In the lab, SrO (Fm-3m) shows a volume of 17.19 Å³/atom (298 K, diffraction).
Task: estimate the AM05 result for rock-salt SrO in Fm-3m.
Answer: mean atomic volume 17 A^3/atom

Task: estimate the PET-OMAD-S+D3(BJ) (machine-learned potential) result for rhombohedral ordered Cd0.6Hg0.4Te in R3m.
Answer: mean atomic volume 33 A^3/atom

Task: estimate the SCAN+rVV10 result for orthorhombic SiSSe in Ima2 (remark: doubtful: it relaxed to a cell whose proportions differ from the given one's by over 8%).
Answer: mean atomic volume 26 A^3/atom

Task: estimate the DFT (PBEsol) result for tetragonal Zn2GeTe4 in I-42m (under uniaxial strain of +1.5% in the [100] direction).
Answer: mean atomic volume 30 A^3/atom